DFT results

At the PBEsol, at 300 K with vibrations, on the crystal relaxed again in that level, Rh (space group Fm-3m) shows a mean atomic volume of 13.6 Å3/atom. In experiments on it, the volume is 13.75 Å³/atom (diffraction). According to MS2, manganese(II) bromide (space group P-3m1) has a mean atomic volume of 28.4 Å3/atom. At the PET-OMATPES (a learned potential that was trained on r²SCAN), at its own relaxed structure and not DFT's level, alpha-SrSiO3 (space group C2/c) shows a mean atomic volume of 14.9 Å3/atom. Experimentally, it has a volume of 14.92 Å³/atom (293 K, diffraction). According to PBE0, cubic perovskite KMnF3 (space group Pm-3m) has a mean atomic volume of 14.9 Å3/atom. Experimentally, it has a volume of 14.70 Å³/atom (298 K, diffraction). According to DFT (PBE), KBOC (space group R3m) has a mean atomic volume of 13.5 Å3/atom. Measurements on it find a volume of 12.91 Å³/atom (293 K, diffraction). According to vdW-DF3-opt2, Cu2ZnSnS4 (space group I-4) has a mean atomic volume of 20.0 Å3/atom. When Cu2ZnSnS4 (I-4) is measured, the volume is 20.02 Å³/atom (293 K, diffraction). At the rev-vdW-DF2 level, delta′-LiAl3 (space group Pm-3m) shows a mean atomic volume of 16.2 Å3/atom. At the PET-MAD (a learned potential that was trained on r²SCAN), at its own relaxed structure and not DFT's level, rock-salt silver bromide (space group Fm-3m) shows a mean atomic volume of 24.3 Å3/atom. Experimentally, it has a volume of 24.07 Å³/atom (diffraction). According to r²SCAN0, α-Al2O3 (space group R-3c) has a mean atomic volume of 8.3 Å3/atom. Measurements on it find a volume of 8.47 Å³/atom (diffraction). According to BEEF-vdW, face-centered cubic strontium has a mean atomic volume of 55.6 Å3/atom. When it is measured, the volume is 56.32 Å³/atom (diffraction). According to r²SCAN+D3, CrB (space group Cmcm) has a mean atomic volume of 8.2 Å3/atom. Experiment gives it a volume of 8.55 Å³/atom (diffraction). At the rev-vdW-DF2 level, ferruccite (sodium tetrafluoroborate) (space group Cmcm) shows a mean atomic volume of 12.0 Å3/atom. Measurements on NaBF4 (Cmcm) find a volume of 12.11 Å³/atom (diffraction). At the DFT (PBEsol) level, thorium monosulfide (space group Fm-3m) shows a mean atomic volume of 22.6 Å3/atom. When it is measured, the volume is 22.93 Å³/atom (diffraction). According to BLYP, rutile iridium oxide has a mean atomic volume of 11.3 Å3/atom. Experimentally, it has a volume of 10.68 Å³/atom (diffraction). According to DFT (PBEsol), lillianite Bi2Pb3S6 has a mean atomic volume of 25.3 Å3/atom. In experiments on Bi2Pb3S6 (Cmcm), the volume is 25.89 Å³/atom (diffraction). According to vdW-DF3-opt2, δ-TaN (space group Fm-3m) has a mean atomic volume of 10.6 Å3/atom. Experiment gives TaN (P6/mmm) a volume of 11.31 Å³/atom (diffraction). According to rVV10, molybdenum borocarbide (space group Cmcm) has a mean atomic volume of 10.6 Å3/atom. At the MACE-MPA-0 (a learned potential that was trained on PBE), at its own relaxed structure and not DFT's level, CeIr2 (space group Fd-3m) shows a mean atomic volume of 18.5 Å3/atom. At the DFT (PBE) level, C15 Fe2Lu shows a mean atomic volume of 15.2 Å3/atom. At the HSE06 hybrid DFT level, rock-salt vanadium nitride (space group Fm-3m) shows a mean atomic volume of 9.1 Å3/atom. As measured, it has a volume of 8.77 Å³/atom (diffraction). At the DFT (PBE) level, Ti2GeC MAX phase shows a mean atomic volume of 13.4 Å3/atom. According to DFT (PBE), Heusler GaVMn2 (space group Fm-3m) has a mean atomic volume of 12.3 Å3/atom. In experiments on it, the volume is 14.15 Å³/atom (diffraction). According to r2SCAN meta-GGA, V3BiPb3O12 (space group Cc) has a mean atomic volume of 16.6 Å3/atom. According to MS2, D022 VAl3 (space group I4/mmm) has a mean atomic volume of 14.5 Å3/atom.